Computed values

crystal; symmetry; system; functional; result; observed
Mn6Fe7 (0001) surface; R3m; -; r2SCAN; γ_surf 2.18 J/m²; -
Cs4PbCl6; R-3c; -; HSE06; computed Eg (direct) 5.20 eV; optical gap 4.37 eV (optical absorption)
Sr5SnNb36O96; Pm; -; HSE06; computed energy band gap 3.11 eV; -
Sr3SnO5; I4/mcm; -; r2SCAN+rVV10; magnetization M 0.00 μB/atom; -
LiTaO2; P6_3/mmc; F_i center; r2SCAN; "excess volume of the cell with one added F atom over the pristine cell 18.9 Å³; ΔM_tot of the cell on adding one F atom 0.00 μ_B"; -
CsDyZnSe3; Cmcm; -; r2SCAN+rVV10; "ρ_calc 5.59 g/cc; decomposition energy (negative if stable) -27 meV/atom"; density 5.59 g/cm³ (orthorhombic, 153 K, X-ray density from lattice parameters)
Sc2ZnN; Cmcm; -; r2SCAN; V/N 15.1 A^3/atom; -
Sc6CN2; C2/m; interstitial O; r2SCAN; "binding energy (BE) of one additional O atom 6.83 eV; excess volume of the cell with one added O atom over the pristine cell -6.3 Å³; ΔM_tot of the cell on adding one O atom 0.00 μ_B"; -